{"compound": "barium manganese niobium oxide Ba₃MnNb₂O₉", "space_group": "P3̄m1, trigonal", "measured": "saturation moment per atom = 0.3267 μB (polycrystal, in a saturating field, 1.5 K, dc magnetization up to 35 T)", "method": "PBE+U", "net magnetic moment μ [μB/atom]": 0.33}
{"compound": "strontium nickel platinum oxide Sr₇NiPt₂O₁₂", "space_group": "R32, rhombohedral", "method": "r2SCAN", "net magnetic moment μ [μB/atom]": 0.09}
{"compound": "Ru-Rh-Co compound Ru₂RhCo", "space_group": "Pmm2, orthorhombic", "system": "ε_biax = +1% in the (001) plane", "method": "r2SCAN", "net magnetic moment μ [μB/atom]": 0.00}
{"compound": "KRbCo2F6", "space_group": "Fm-3m", "method": "PBEsol", "net magnetic moment μ [μB/atom]": 0.00}
{"compound": "WCo", "space_group": "P-6m2", "system": "on the lattice of WRu", "method": "LDA", "net magnetic moment μ [μB/atom]": 0.26}
{"compound": "chromium selenide CrSe₂", "space_group": "P3̄m1, trigonal", "system": "ε_biax = +1.5% in the (0001) plane", "method": "r2SCAN", "net magnetic moment μ [μB/atom]": 0.77}
{"compound": "barium lanthanum nickel oxide BaLaNiO₄", "space_group": "Cmcm, orthorhombic", "method": "r2SCAN", "net magnetic moment μ [μB/atom]": 0.14}
{"compound": "alpha-MnTe", "system": "ε_biax = +1.6% in the (0001) plane", "method": "LDA", "net magnetic moment μ [μB/atom]": 0.00}
{"compound": "lanthanum chromium phosphide LaCrP₃", "space_group": "P6₃/mmc, hexagonal", "method": "PBE", "net magnetic moment μ [μB/atom]": 0.28}
{"compound": "tungsten rhenium selenide WReSe₄", "space_group": "P6̄m2, hexagonal", "method": "r²SCAN+rVV10", "net magnetic moment μ [μB/atom]": 0.16}
{"compound": "barium lanthanum iron oxide Ba₂LaFe₃O₉", "space_group": "P3̄m1, trigonal", "method": "PBE", "net magnetic moment μ [μB/atom]": 0.67}
{"compound": "La2ScFeO6", "space_group": "R-3", "system": "at 20 GPa", "method": "PBEsol", "net magnetic moment μ [μB/atom]": 0.10}
{"compound": "CrW3N4", "space_group": "R-3m", "method": "PW91", "net magnetic moment μ [μB/atom]": 0.37}
{"compound": "cadmium chromium oxide CdCrO₂", "space_group": "P2₁/m, monoclinic", "method": "rSCAN", "net magnetic moment μ [μB/atom]": 0.92}
{"compound": "Co-Ni-Cu compound Co₃Ni₃Cu₂", "space_group": "Pmm2, orthorhombic", "system": "ε_biax = +1% in the (100) plane", "method": "PBEsol", "net magnetic moment μ [μB/atom]": 0.81}
{"compound": "cubic SrVO₃", "space_group": "Pm3̄m, cubic", "method": "PBEsol", "remark": "doubtful", "net magnetic moment μ [μB/atom]": 0.05}